compound, symmetry, system, experimental value, method, volume [Å³/atom]
tetragonal ordered LiIn0.5Al0.5Se2, No. 82, -, -, r2SCAN+D4, 24.4
MgSiO3, R32, at 4 GPa, MgSiO3 (Pbca) at ambient pressure: volume 10.40 Å³/atom (diffraction), rigid-ion Morse (force field), 8.9